KAu(SH)2 (C2) by an optimally tuned hybrid with spin-orbit coupling -> calculated E_gap 5.48 eV
Zr2PdSe2S4 (No. 164) by r²SCAN+rVV10 -> calculated E_gap 0.39 eV
LuCuO2 (R-3m) by DFT-HSE06 -> calculated E_gap 3.91 eV
BiCsS2 (No. 166) by DD-RSH-CAM with spin-orbit coupling -> calculated E_gap 1.69 eV; vs experiment: BiCsS2 (γ): band gap 1.1 eV
AlGaCuSbTe2 (No. 44) by DFT-HSE06 -> calculated E_gap 0.96 eV
Cs2Ni3S4 (Fmmm) by DFT-HSE06 -> calculated E_gap 2.41 eV
Nb2NSe2 (No. 164) by r²SCAN+D4 -> calculated E_gap 0.00 eV
TaPt3 (P21/m) by r²SCAN+rVV10 -> calculated E_gap 0.00 eV
Pd2Na (No. 227) by DFT-r2SCAN -> calculated E_gap 0.00 eV
AlInTeO6 (No. 149) by DFT-HSE06 -> calculated E_gap 3.98 eV
RbSr3BiO6 (R-3c) by DFT-r2SCAN -> calculated E_gap 2.07 eV
CsAg2VO4 (I-42m) by DFT-HSE06 -> calculated E_gap 3.02 eV
TaTiH7As4O18 (No. 1), start: r²SCAN by GW (G0W0@r²SCAN) -> calculated E_gap 6.33 eV
Tl2Ba2Si2O7 (R-3m) by DFT-HSE06 -> calculated E_gap 3.20 eV
HgMo2Ti2 (No. 139) by DFT (LDA) -> calculated E_gap 0.00 eV
Pb2HfTiO6 (P4mm) by DFT-HSE06 -> calculated E_gap 3.50 eV
ThLa4 (No. 139) by DFT-r2SCAN -> calculated E_gap 0.00 eV
famatinite-type Cu3AsSe4 by DFT-r2SCAN -> calculated E_gap 0.00 eV; vs experiment: band gap 0.88 eV (298 K)
BaH2TeO2F4 (No. 31) by DD-RSH-CAM with spin-orbit coupling -> calculated E_gap 8.54 eV; vs experiment: optical gap 5.9 eV
HgCsAs (No. 63) by DFT-r2SCAN -> calculated E_gap 0.74 eV
CuHoS2 (No. 62) by r²SCAN+rVV10 (remark: 4f levels left out) -> calculated E_gap 1.84 eV
Sn8Ga5KO16 (No. 82) by DD-r²SCANH with spin-orbit coupling -> calculated E_gap 4.34 eV
SnHgAg2Se4 (No. 121) by DFT-HSE06 -> calculated E_gap 0.38 eV
S4O11 (No. 1) by r²SCAN+rVV10 -> calculated E_gap 5.37 eV